Al3In (space group Pm-3m) was studied in LDA, where its formation energy equals 0.13 eV/atom. orthorhombic Li₂CdSiO₄ (space group Pmm2) was studied in PBEsol, where its cell parameter a equals 2.836 Å, its lattice parameter b equals 3.592 Å, its unit-cell parameter c equals 7.308 Å, its mass density equals 4.871 g/cm3, its mean nearest-neighbour distance equals 1.885 Å and its avg. distance from Li to its 4 NNs equals 1.967 Å. Within PET-MAD-S 1.6+D3(BJ) (machine-learned potential), rhombohedral GaInAsSb(11-20) (space group R3m) (film 4.3 angstroms in thickness) is found to have a surface energy per unit area of 0.58 J/m2. Within PBEsol, a slab cut parallel to the (10-10) plane of nickel telluride NiTe (about 14 Å thick, with selenium in place of the outermost tellurium) is found to have a mean nearest-neighbour distance of 2.553 Å, a height difference Δz between the highest and lowest atoms of 11.94 Å and a substituent–host nearest-neighbor distance in the film of 2.537 Å. Within PBEsol, orthorhombic Pb₂Si₃Ge₅ (space group Imm2) is found to have a D(E) averaged from about 0.4 eV below to about 0.4 eV above E_F of 0.110 states/eV per atom. A Sb-on-Bi substitution in cubic Na₃Bi intermetallic (space group Fm-3m) (substitution level 1/8) was studied in PBE+D3, where its ΔE_sub equals -0.17 eV. A Sb-on-Mo substitution in trigonal titanium niobium molybdenum nitride Ti₂NbMoN₄ (space group P-3m1) (substitution level 1/4) was studied in r2SCAN, where its cell parameter a equals 2.914 Å, its unit-cell parameter c equals 11.25 Å, its average distance from the impurity site to the 6 nearest atoms equals 2.356 Å and its lattice volume change on a per-atom basis equals 2.472 %. A neutral Pd-on-Zr antisite (10-fold site) in rhombohedral Zr₂PdNiSn₂ intermetallic (space group R3m) (relative to the pure elements, supercell of 24 atoms) was studied in MACE-MPA-0 (machine-learned potential), where its defect formation energy equals 2.17 eV. orthorhombic titanium niobium nitride Ti₂NbN₃ (space group Immm) was studied in PET-OMat-S (machine-learned potential), where its bulk modulus K equals 280 GPa. Within HSE06@PBE, a two-dimensional crystal of 3R-MoS₂ (space group R3m) (4 monolayers) (remark: doubtful) is found to have an ionization potential of 5.22 eV. Experimentally, MoS2 (2H monolayer, P63/mmc) has an ionisation energy of 6.02 eV (monolayer, UPS). collapsed tetragonal CaFe₂As₂(101) (film 7.3 angstroms in thickness) was studied in PBEsol (remark: doubtful), where its D(E) averaged from about 0.2 eV below to about 0.2 eV above E_F equals 1.320 states/eV per atom. tetragonal barium iron tantalum oxide Ba₂FeTaO₆ (space group P4/mmm) was studied in PBE (remark: not the ground state), where its cell parameter a equals 4.026 Å and its unit-cell parameter c equals 8.488 Å.